Computed values

At the PBE+D3(BJ) level, the neutral hydrogen interstitial in Si3CO8 (C2) (24 atoms/cell) shows a net spin moment of the cell of 1 μB and a largest spin moment on one atom of 0.397 μB.

According to LDA, Mg3Cd4Hg2Zn3S12 (P31m) (remark: doubtful: it includes the strain energy of another functional's geometry) has an energy of formation of -0.84 eV per atom.

At the HSE06@PBE level, zinc-blende SiGe shows a calculated band gap of 1.14 eV. When Si0.5Ge0.5 (alloy, amorphous) is measured, the optical gap is 1.43 eV (film, hydrogenated a-Si,Ge:H, about 50 at.% Ge, magnetron sputtered, Tauc plot).

At the PBEsol level, the delafossite PdCoO2(11-20) surface (8.6 Å thick film) shows a work function of 4.63 eV. In experiments on PdCoO2 (R-3m), the work function is 7.8 eV (single crystal, (0001) face, scanning tunnelling microscopy).